First-principles data

crystal & symmetry & system & method & remark & result & experiment \\
\hline
tausonite (SrTiO$_{3}$) & - & - & PBEsol & without LO-TO splitting & highest Γ-point phonon frequency 535 cm^-1 & highest zone-centre phonon 546 cm⁻¹ (cubic perovskite, earlier experimental reports) \\
VSe4 & C2/c & - & MACE-MPA-0 (machine-learned potential) & doubtful: it includes the strain energy of another functional's geometry & enthalpy of formation -0.41 eV per atom & - \\
cubic perovskite SrNbO$_{3}$ & Pm$\bar{3}$m, #221 & (001)-plane biaxial strain: -1.2% & PET-OMat-S (machine-learned potential) & - & V/N 13.4 Å³ per atom & unstrained SrNbO3 (Pnma): volume 13.07 Å³/atom (diffraction) \\
Ti$_{2}$Cr$_{2}$AlN$_{3}$ & P6$_{3}$mc, #186 & (0001)-plane biaxial strain: -4.5% & PBE & doubtful: a reported test of magnetic order or of stability may not show what is said of it & spin polarisation in the vicinity of the Fermi level 32.39 %; maximum site-projected spin moment 2.233 Bohr magnetons & - \\
cubic BaTiO$_{3}$ & - & uniaxial strain ∥ [111]: -3% & r2SCAN & - & V/N 12.7 Å³ per atom & unstrained BaTiO3 (Pm-3m): volume 13.14 Å³/atom (298 K, diffraction) \\
In$_{2}$AlP$_{2}$As & P3m1, #156 & - & MACE-MPA-0 (machine-learned potential) & - & polycrystalline shear modulus in the Voigt-Reuss-Hill approximation 29.14 GPa; E$_{VRH}$ 77.05 GPa; elastic constant C$_{11}$ 121.0 GPa; elastic constant C$_{12}$ 53.59 GPa; elastic constant C$_{13}$ 42.68 GPa; elastic constant C$_{33}$ 129.4 GPa & - \\
TaNb$_{2}$C$_{3}$ & Immm, #71 & - & LDA & - & density of states within about 0.2 eV of the Fermi energy 0.326 states/eV per atom & - \\
kotulskite (PdTe) & P63/mmc & - & r2SCAN & - & V/N 21.7 Å³ per atom & volume 21.17 Å³/atom (diffraction) \\
orthorhombic Mo$_{2}$C & - & under an applied pressure of 7.5 GPa & LDA & - & maximum distance from C to its first-shell neighbors 2.085 angstrom; ΔV/V -2.153 % & - \\
PtCu & P4/mmm, #123 & under an applied pressure of 6 GPa & PBE & without LO-TO splitting & highest Γ-point phonon frequency 239 cm^-1 & - \\
In2PSb & C222 & on the lattice of In2AsSb & PBE & - & density of states within about 0.2 eV of the Fermi energy 0.458 states/eV per atom; Fermi velocity averaged over the Fermi surface 8.517 10⁵ m/s & - \\
RbLiIBr & R3m, #160 & - & SevenNet-l3i5+D3(BJ) (machine-learned potential) & - & lowest q = 0 optical phonon frequency ν$_{opt}$ (minus sign if imaginary) 47.48 cm^-1 & - \\
B20 RuGe & P2$_{1}$3, #198 & - & PET-MAD-S 1.6 (machine-learned potential) & - & enthalpy of formation -0.27 eV per atom & - \\
In$_{4}$AlP$_{5}$ & R3m, #160 & - & PBEsol & - & directional harmonic mean hole mass ⟨1/m$_{h}$*⟩⁻¹ 0.172 m_0 & - \\
Mg$_{3}$Hg$_{3}$Se$_{5}$S & Cm, #8 & - & PBE & - & CBM effective mass 0.05 m_0 & - \\
Ti2AlC MAX phase & P63/mmc & - & PBEsol & - & enthalpy of formation -0.76 eV per atom & - \\
ScInN$_{2}$ & R$\bar{3}$m, #166 & - & PET-OMat-S (machine-learned potential) & - & polycrystalline shear modulus in the Voigt-Reuss-Hill approximation 94.38 GPa; E$_{VRH}$ 240.3 GPa; elastic constant C$_{11}$ 342.0 GPa; elastic constant C$_{12}$ 107.1 GPa; elastic constant C$_{13}$ 92.45 GPa; elastic constant C$_{33}$ 320.2 GPa & - \\
ZrHf2TiSe8 & C222 & - & PBE & - & ρ$_{calc}$ 5.982 g/cm³; average nearest-neighbor distance ⟨d$_{NN}$⟩ 2.604 angstrom; length of lattice vector a 7.455 angstrom; unit cell dimension b 11.26 angstrom; length of lattice vector c 7.458 angstrom; mean distance d$_{avg}$ of the 3 nearest atoms from the Se site 2.639 angstrom & - \\
PbZnSSe & P3m1, #156 & - & HSE06@PBE & doubtful: the step to a band edge, which was taken from another method's bands, may not hold here & calculated electronic band gap 0.55 eV & - \\
In2Ga3P2As3 & Imm2 & at 2 GPa & LDA & - & V/N 22.6 Å³ per atom & - \\
Ti$_{2}$CdPb & Pmmm, #47 & - & PBE & without LO-TO splitting & highest Γ-point phonon frequency 215 cm^-1 & - \\
BaMnSb$_{2}$ & I4/mmm, #139 & (100)-plane biaxial strain: -2.4% & LDA & - & calculated electronic band gap 0.00 eV & - \\
cubic PbTiO$_{3}$ & Pm$\bar{3}$m, #221 & - & revPBE & doubtful: it includes the strain energy of another functional's geometry & enthalpy of formation -2.10 eV per atom & PbTiO3 (P4mm): formation enthalpy -1194 kJ/mol (298 K, Kubaschewski's thermochemical tables) \\
cubic Cs$_{2}$AgSbCl$_{6}$ & - & (110)-plane biaxial strain: +2% & LDA & - & CBM effective mass 0.34 m_0 & - \\
MgCdO$_{2}$ & P4/mmm, #123 & - & PBEsol & - & incompressibility 151 GPa & - \\
TaWAs2Cl2 & P-6m2 & - & PBE+D3(BJ) & - & length of lattice vector a 3.020 angstrom; length of lattice vector c 13.96 angstrom; ρ$_{calc}$ 8.821 g/cm³; average nearest-neighbor distance ⟨d$_{NN}$⟩ 2.624 angstrom; minimum first-shell coordination distance d$_{min}$ of W 2.534 angstrom; maximum distance from W to its first-shell neighbors 2.534 angstrom & - \\
Ga5AlN6 & P31m & +1.5% biaxial strain in the (0001) plane & r2SCAN & - & strain energy 6.964 meV atom⁻¹; average in-plane stress (σ$_{xx}$ + σ$_{yy}$)/2 (tensile > 0) 6.476 GPa & - \\
La6ZnSiC2 & P4/mmm & - & SevenNet-l3i5 (machine-learned potential) & - & enthalpy of formation -0.26 eV per atom & - \\
ZrSiO$_{4}$ & P$\bar{3}$m1, #164 & - & SevenNet-l3i5 (machine-learned potential) & - & enthalpy of formation -2.80 eV per atom & ZrSiO4 (phase not stated): formation enthalpy -2033.4 kJ/mol (298 K) \\
SnReSe2Te2 & Pm & at 1.5 GPa & r2SCAN+rVV10 & - & V/N 24.8 Å³ per atom & - \\
TiNiSi & P$\bar{6}$2m, #189 & - & LDA & doubtful: it includes the strain energy of another functional's geometry & enthalpy of formation -0.88 eV per atom & - \\
VW$_{2}$ & Fmmm, #69 & (001)-plane biaxial strain: -1.6% & LDA+SOC & - & density of states within about 0.2 eV of the Fermi energy 0.511 states/eV per atom; Fermi velocity averaged over the Fermi surface 6.613 10⁵ m/s & - \\